First-principles data

Q: What does WC give for a two-dimensional structure of ordered W$_{0.5}$Mo$_{0.5}$S$_{1.5}$Se$_{0.5}$ (uniaxially strained in-plane by +1%, normal to a shortest lattice vector)?
A: The electron band mass is 0.38 m_e.

Task: estimate the r²SCAN result for Mn$_{8}$Co$_{10}$NiPd (space group I4/mmm).
Answer: density of states within about 0.4 eV of the Fermi energy 0.848 states/eV per atom, spin polarization ratio near the Fermi energy 26.44 % and maximum local spin moment 2.994 μB

Task: estimate the r²SCAN result for Ba$_{2}$Zn$_{2}$Sn (space group C2/c).
Answer: density of states within about 0.2 eV of the Fermi energy 0.599 states/eV per atom

Q: What does r²SCAN give for Ca2MgCu2 (space group Immm) (remark: without LO-TO splitting)?
A: The highest phonon wavenumber at q = 0 (without LO–TO splitting) is 216 cm-1.

Q: What does DFT-LDA give for Ru6Rh6CuNi3 (space group Fmm2)?
A: The calculated energy band gap is 0.0 eV.

Q: What does HISS+SOC give for C$_{8}$H$_{21}$NO$_{4}$S (space group P-1)?
A: The calculated energy band gap is 8.6 eV.

Q: What does r²SCAN give for HfCr3C2N2 (space group R-3m) (remark: not the ground state; doubtful)?
A: The G$_{Hill}$ is 156.9 GPa, the VRH Young's modulus is 386.0 GPa, the elastic modulus C$_{11}$ is 464.4 GPa, the elastic modulus C$_{12}$ is 137.6 GPa, the elastic modulus C$_{13}$ is 125.6 GPa and the elastic modulus C$_{33}$ is 442.8 GPa.

Task: estimate the r²SCAN result for MnF6 (space group R-3).
Answer: net magnetization 0.1 μ_B/atom

Q: What does HSE give for Mg$_{2}$SiS$_{4}$ (space group P-3m1) (uniaxial strain ε = -2% along [11-20])?
A: The volume is 20 Å³/atom.

Task: estimate the MN12-SX result for ordered Hg$_{0.25}$Zn$_{0.75}$S (space group P3m1).
Answer: electron band mass 0.18 m_e

Q: What does GGA-PBEsol give for ScAg$_{2}$SbS$_{4}$ (space group P2/m)?
A: The volume is 19 Å³/atom.

Q: What does r²SCAN give for MgCu$_{2}$HfTe$_{4}$ (space group I-42m)?
A: The volume is 30 Å³/atom.

Experimentally, SiSe2 (phase not stated) has a density of 3.665 g/cm³.
Q: What does HSE give for SiSe$_{2}$ (space group P6$_{3}$22)?
A: The density is 3.050 g/cm3, the mean nearest-neighbor separation is 2.270 Å, the length of lattice vector a is 6.297 Å, the cell length c is 11.80 Å and the average Se-site bond length (2 nearest neighbors) is 2.279 Å.

Task: estimate the PET-MAD-S 1.6 (machine-learned potential) result for AlGaS$_{2}$Te (space group P4$_{3}$).
Answer: ΔE$_{f}$ -0.9 eV atom⁻¹

Q: What does HSEsol give for Au2Al2SeS3 (space group C2) (remark: doubtful)?
A: The orientationally averaged effective hole mass (harmonic average) is 0.809 m_e.

Task: estimate the r2SCANh result for ZnInGaSe$_{3}$Te (space group P1) (P1 configuration, 67% heteroatomic pairs).
Answer: calculated energy band gap 1.9 eV

Q: What does r²SCAN give for Ta$_{2}$Pt$_{9}$Ni (space group P4/mmm) (remark: doubtful)?
A: The lowest zone-centre optic mode frequency (negative when imaginary) is 58.03 cm-1.

Task: estimate the GFN1-xTB (tight binding) result for In2Al3P5 (space group R3m).
Answer: lowest zone-centre optic mode frequency (negative when imaginary) 35.95 cm-1

Q: What does AM05 give for KLi2Pb2Cl8 (space group P-1)?
A: The density of states within about 0.4 eV of the Fermi energy is 0.237 states/eV per atom.

Q: What does GGA-PBEsol give for Ag$_{2}$SiO$_{3}$ (space group P2$_{1}$2$_{1}$2$_{1}$) (uniaxial strain ε = -0.8% along [010])?
A: The orientationally averaged effective hole mass (harmonic average) is 1.639 m_e, the energy relative to the unstrained structure is 0.127 meV per atom and the uniaxial stress (+ tensile, − compressive) is -0.278 GPa.

Task: estimate the MS-PBEl result for Mg$_{3}$P$_{2}$O$_{8}$ (space group Cmce).
Answer: electron band mass 0.44 m_e

Task: estimate the r²SCAN result for La$_{2}$PbTiO$_{6}$ (space group R3).
Answer: volume 15 Å³/atom

Task: estimate the GGA-PBEsol result for PtCu (space group Cmmm).
Answer: ΔE$_{f}$ -0.1 eV atom⁻¹

Q: What does r²SCAN give for Au$_{6}$In$_{5}$Bi (space group R32) (uniaxial strain ε = +3% along [1-100])?
A: The mean transverse normal strain is -1.215 %.

Task: estimate the r2SCAN+SOC result for Cu$_{2}$Ni$_{3}$Sn$_{2}$ (space group Cm) (strained +4.5% in shear between [100] and [010]).
Answer: density of states within about 0.2 eV of the Fermi energy 0.611 states/eV per atom

Q: What does PET-MAD-S 1.6 (machine-learned potential) give for Zr$_{4}$AlCdC$_{2}$ (space group P-6m2)?
A: The elastic modulus C$_{44}$ is 37.03 GPa, the Poisson's ratio (Voigt–Reuss–Hill average) is 0.268, the longitudinal sound velocity v$_{l}$ (polycrystalline) is 5.565 km s⁻¹, the transverse wave speed c$_{T}$ in a polycrystalline solid is 3.131 km s⁻¹ and the Debye temperature from elastic wave velocities is 396.9 K.

Task: estimate the GGA-PBEsol result for ZrScCu$_{2}$Si$_{2}$ (space group P2$_{1}$/m).
Answer: ΔE$_{f}$ -0.7 eV atom⁻¹

When unstrained NaNCO (F5_1 type, R3m) is measured, the density is 1.937 g/cm³. When unstrained NaNCO (R3m) is measured, a = 3.576, c = 15.1 Å.
Q: What does GGA-PBEsol give for NaNCO (space group R3m) ((0001) biaxial strain, ε = +1.2%)?
A: The length of lattice vector a is 3.651 Å, the cell length c is 15.02 Å, the density is 1.868 g/cm3, the mean nearest-neighbor separation is 1.514 Å, the minimum distance from Na to its nearest neighbors is 2.444 Å and the maximum first-shell Na–neighbour separation r$_{max}$ is 2.503 Å.

Measurements on UCu2Si2 (I4/mmm) find an ordered moment of 2 μB (for U, neutron powder diffraction).
Q: What does GGA-PBEsol give for UCu$_{2}$Si$_{2}$ (space group P4/nmm)?
A: The density of states within about 0.2 eV of the Fermi energy is 1.557 states/eV per atom, the spin polarization ratio near the Fermi energy is 77.66 % and the maximum local spin moment is 1.890 μB.

Task: estimate the GGA-PBEsol result for Fe$_{2}$PdNi$_{5}$ (space group Pmmm).
Answer: density of states within about 0.2 eV of the Fermi energy 0.769 states/eV per atom, spin polarization ratio near the Fermi energy -61.09 % and maximum local spin moment 2.915 μB

Task: estimate the GGA-PBEsol result for Cd$_{2}$OTe (space group I-42d) ((100) biaxial strain, ε = +1.5%).
Answer: density of states within about 0.2 eV of the Fermi energy 0.131 states/eV per atom, energy relative to the unstrained structure 1.253 meV per atom and direction-averaged in-plane stress σ$_{ip}$ (positive for tension) 0.575 GPa

Q: What does rev-vdW-DF2 give for CuNCO (space group P2$_{1}$/m) ((001) biaxial strain, ε = +1.5%)?
A: The orientationally averaged effective hole mass (harmonic average) is 1.715 m_e, the energy relative to the unstrained structure is 0.237 meV per atom and the direction-averaged in-plane stress σ$_{ip}$ (positive for tension) is 0.266 GPa.